{"formula": "Au4 In1 Si3 Sr2", "sg": "P-4m2, No. 115", "case": "platinum-on-gold substitution (Pt_Au) (site 1 of 3), 12.5% Pt", "xc": "SCAN", "density of states within about 0.4 eV of the Fermi level [states/eV per atom]": 0.375}
{"formula": "Sr2CuO3", "sg": "Immm", "case": "La substituting for Sr, 1 in 10", "xc": "HSE06", "density of states within about 0.4 eV of the Fermi level [states/eV per atom]": 0.122}
{"formula": "Ti3Fe", "sg": "Pm-3n", "xc": "r²SCAN", "remark": "doubtful: the cell's symmetry or starting geometry may have kept it from a lower structure", "formation energy [eV per atom]": 0.12}
{"formula": "Al3 Ru2", "sg": "I4/mmm, No. 139", "case": "vanadium-on-ruthenium substitution, 1 in 10", "xc": "MACE-MPA-0 (machine-learned potential)", "substitution energy [eV]": 1.48}
{"formula": "Be1 Cd3 Te6 Zn2", "sg": "P1, No. 1", "xc": "r²SCAN", "calculated widest gap near the Fermi level [eV]": 1.587, "calculated gap between filled and empty levels [eV]": 1.587}
{"formula": "Au2Cu2SnBi", "sg": "I4mm", "xc": "r²SCAN", "lattice constant a [Å]": 4.249, "lattice constant c [Å]": 12.75, "density [g/cm³]": 12.25, "mean distance to the nearest neighbour [Å]": 2.696, "shortest distance between two atoms [Å]": 2.608}
{"formula": "Cu2 O4 Si1 Zn1", "sg": "C2/m, No. 12", "xc": "r²SCAN", "electron effective mass [electron masses]": 0.54}
{"formula": "Ir2 Pt1 Zr1", "sg": "P4/mmm, No. 123", "xc": "r2SCAN+rVV10+SOC", "density of states within about 0.4 eV of the Fermi level [states/eV per atom]": 0.490}
{"formula": "gallium(I) chloride", "sg": "C2/m, No. 12", "xc": "r2SCAN+D3(BJ)", "calculated widest gap near the Fermi level [eV]": 0.806, "calculated gap between filled and empty levels [eV]": 0.806}
{"formula": "Mo1 Nb1 S10 Ta3", "sg": "R3m, No. 160", "case": "neutral vacancy on the sulfur sublattice (V_S) (site 4 of 10), 45-atom cell, from the pure elements", "xc": "HSE06+D3(BJ)", "remark": "doubtful: it includes the strain energy of another functional's geometry", "formation energy [eV]": 3.17}
{"formula": "Cs4 S1 Se1", "sg": "R-3m, No. 166", "xc": "r²SCAN", "volume [Å³ per atom]": 47.8}
{"formula": "Mo2 W5", "sg": "R-3m, No. 166", "case": "neutral vacancy on the tungsten sublattice (V_W) (next to 4 Mo and 4 W), 28-atom cell", "xc": "r2SCAN+SOC", "density of states within about 0.4 eV of the Fermi level [states/eV per atom]": 0.473}
{"formula": "MnCo", "sg": "Pmma", "xc": "PBEsol", "volume [Å³ per atom]": 10.0}
{"formula": "Al3 Cu1 Ti2 W10", "sg": "Fmm2, No. 42", "xc": "r²SCAN", "mean distance from Cu to its 12 nearest neighbours [Å]": 2.760}
{"formula": "As2 Ba1 Se6 Te2(110) slab", "sg": "P-1, No. 2", "case": "13.0 Å film", "xc": "HSE06", "electron affinity [eV]": 3.75}
{"formula": "Mg1 Pd4 Pt1(010) slab", "sg": "Cmmm, No. 65", "case": "5.8 Å film", "xc": "HISS", "work function [eV]": 5.04}
{"formula": "Ni2CuAl2", "sg": "R3m", "case": "neutral Ni-on-Cu antisite, 35-atom cell, from the pure elements", "xc": "PBEsol", "formation energy [eV]": -0.24}
{"formula": "ZrTi3Nb3", "sg": "P21/m", "case": "(100) surface, 13.3 Å film", "xc": "HSE06", "work function [eV]": 3.50}
{"formula": "orthorhombic lanthanum scandium oxide", "sg": "Pnma, No. 62", "xc": "vdW-DF-cx", "calculated widest gap near the Fermi level [eV]": 3.976, "calculated gap between filled and empty levels [eV]": 3.976, "experiment": "band gap = 6.0 eV (onset of optical conductivity)"}
{"formula": "Al7 Au1 Sr2", "sg": "P4mm, No. 99", "case": "neutral vacancy on the aluminum sublattice (V_Al) (site 4 of 5), 40-atom cell, from the pure elements", "xc": "HSE06", "remark": "doubtful: it includes the strain energy of another functional's geometry", "formation energy [eV]": 1.70}
{"formula": "Ge2 Hf2 Ti1", "sg": "P4/mbm, No. 127", "xc": "r2SCAN+SOC", "density of states within about 0.4 eV of the Fermi level [states/eV per atom]": 0.698}
{"formula": "Ti2InN", "sg": "P63/mmc", "case": "(11-20) surface, 7.6 Å film", "xc": "PET-OMat-S (machine-learned potential)", "surface energy [J/m²]": 1.79}
{"formula": "Al3 Hf12 Ti1", "sg": "P4/mmm, No. 123", "case": "neutral vacancy on the hafnium sublattice (V_Hf) (site 5 of 5), 32-atom cell", "xc": "PBEsol", "density of states within about 0.4 eV of the Fermi level [states/eV per atom]": 1.008}
{"formula": "TaNb7AsP7", "sg": "P2", "case": "neutral Nb vacancy (site 3 of 5), 32-atom cell", "xc": "r²SCAN", "mean outward shift of the defect site's first shell of neighbours [Å]": -0.008, "largest shift of a host atom [Å]": 0.132}
{"formula": "Ti3FeRh2", "sg": "P4/mmm", "case": "(110) surface, 4.1 Å film", "xc": "PBEsol", "remark": "doubtful", "density of states within about 0.2 eV of the Fermi level [states/eV per atom]": 0.821}
{"formula": "Ge6 Mo2 Ti1", "sg": "C222, No. 21", "case": "aluminum-on-germanium substitution (Al_Ge) (next to 5 Ge, 2 Mo and 3 Ti), 1 in 24", "xc": "vdW-DF2", "density of states within about 0.4 eV of the Fermi level [states/eV per atom]": 0.417}
{"formula": "Ga1 Sr1 Zn1", "sg": "P63/mmc, No. 194", "case": "cadmium-on-zinc substitution (Cd_Zn), 1 in 8", "xc": "LDA", "remark": "doubtful: it includes the strain energy of another functional's geometry", "substitution energy [eV]": -0.10}
{"formula": "Hg3 S2 Se4 Zn3", "sg": "P3m1, No. 156", "case": "gallium-on-zinc substitution (Ga_Zn) (site 2 of 3), 1 in 12", "xc": "r²SCAN", "lattice constant a [Å]": 4.118, "lattice constant c [Å]": 20.52, "mean distance from the doped site to its 4 nearest neighbours [Å]": 2.497, "change in volume per atom [%]": 0.887}
{"formula": "As2 Cd2 K1 Rb1(11-20) slab", "sg": "P-3m1, No. 164", "case": "9.0 Å film", "xc": "r²SCAN", "electron affinity [eV]": 2.83}
{"formula": "Ba2 La1 O6 Ru1", "sg": "P-1, No. 2", "case": "silicon-on-ruthenium substitution (Si_Ru), 1 in 4", "xc": "BLYP", "remark": "not the ground state; doubtful: it includes the strain energy of another functional's geometry", "substitution energy [eV]": -2.62}
{"formula": "Li2 N2 Ti1(11-20) slab", "sg": "P-3m1, No. 164", "case": "6.1 Å film", "xc": "PBEsol", "calculated band gap [eV]": 1.69}
{"formula": "dipalladium silicide", "sg": "P31m, No. 157", "case": "antimony-on-silicon substitution (Sb_Si) (site 2 of 2), 1 in 9", "xc": "rMS-RPBEl", "density of states within about 0.4 eV of the Fermi level [states/eV per atom]": 0.182}